[HSE06 hybrid DFT] PmMnOSe2 (space group P4/nmm) (remark: 4f levels left out): theoretical E_g = 0.00 eV
[HSE06 hybrid DFT] La2YBi3 (space group Immm): theoretical E_g = 0.00 eV
[r2SCAN+rVV10] Fr3TcO3 (space group P21/m): theoretical E_g = 1.37 eV
[GW (G0W0@r2SCAN)] SrHfO3 (space group Cmcm): theoretical E_g = 6.33 eV; vs experiment: SrHfO3 (cubic perovskite, Pm-3m): band gap 6.1 eV
[r2SCAN meta-GGA] Ti2Pd8Ge (space group Immm): theoretical E_g = 0.00 eV
[r2SCAN meta-GGA] SrAu10Ga2 (space group Fmmm): theoretical E_g = 0.00 eV
[r2SCAN meta-GGA] CeFeGe3 (space group I4mm): theoretical E_g = 0.00 eV; vs experiment: band gap 0 eV (a metal, no gap)
[HSE06 hybrid DFT] CmRe2O8 (space group Fm-3m): theoretical E_g = 0.00 eV
[r2SCAN meta-GGA] Zn3InGaO6 (space group Cm): theoretical E_g = 1.51 eV; vs experiment: Zn3InGaO6 (amorphous): optical gap 2.95 eV (298 K, nominal target composition, film Zn content differs, Tauc plot)
[r2SCAN meta-GGA] Ni2Pt3Zn (space group P4/mmm): theoretical E_g = 0.00 eV
[HSE06 hybrid DFT] RbKAu4P2 (space group I-4m2): theoretical E_g = 0.96 eV
[HSE06 hybrid DFT] LaNpTe6 (space group Amm2): theoretical E_g = 0.00 eV
[HSE06 hybrid DFT] KTlV2Br8 (space group R-3): theoretical E_g = 3.30 eV
[HSE06 hybrid DFT] FeBe4Si (space group F-43m): theoretical E_g = 1.26 eV
[HSE06 hybrid DFT] La2CuScTe5 (space group Cmc21): theoretical E_g = 0.67 eV
[HSE06 hybrid DFT] KPaTiO5 (space group C2/c): theoretical E_g = 5.21 eV
[r2SCAN meta-GGA] Rh3GeBi2 (space group Cmc2_1): theoretical E_g = 0.00 eV
[HSE06 hybrid DFT] Na2Sb5O3(SCN)2F9 (space group P-1): theoretical E_g = 4.06 eV
[HSE06 hybrid DFT] Rb4Mo5O15(SeO3)2·2H2O (space group C2): theoretical E_g = 4.12 eV
[HSE06 hybrid DFT] KPrSiS4 (space group P2_1) (remark: 4f levels left out): theoretical E_g = 3.55 eV
[HSE06 hybrid DFT] KCrP2Se2S5 (space group C2): theoretical E_g = 2.75 eV
[GW (G0W0@r2SCAN)] Cd3ZnTe4 (space group P-43m): theoretical E_g = 1.89 eV
[r2SCAN meta-GGA] La2Mg3Ag9 (space group C222): theoretical E_g = 0.00 eV
[HSE06 hybrid DFT] Ca4PuSe5 (space group I4/mmm): theoretical E_g = 0.00 eV
[HSE06 hybrid DFT] LuBiO2 (space group R-3m): theoretical E_g = 0.00 eV
[r2SCAN meta-GGA] La2CuZn3Al4 (space group P-4m2): theoretical E_g = 0.00 eV
[HSE06 hybrid DFT] NiAs-type BaO (space group P63/mmc): theoretical E_g = 3.80 eV; vs experiment: BaO (cubic, Fm-3m): band gap 3.8 eV (300 K)
[r2SCAN+rVV10] C6H5BrN2 (space group P2_1/c): theoretical E_g = 1.91 eV
[HSE06 hybrid DFT] Ra2LaAmO6 (space group I4/m): theoretical E_g = 3.28 eV
[r2SCAN meta-GGA] CaRuRh2Ga4 (space group R-3m): theoretical E_g = 0.00 eV
[r2SCAN+rVV10] SrSn3S4 (space group Pm): theoretical E_g = 0.87 eV
[HSE06 hybrid DFT] Ba3(BO3)Br3 (space group P-1): theoretical E_g = 5.50 eV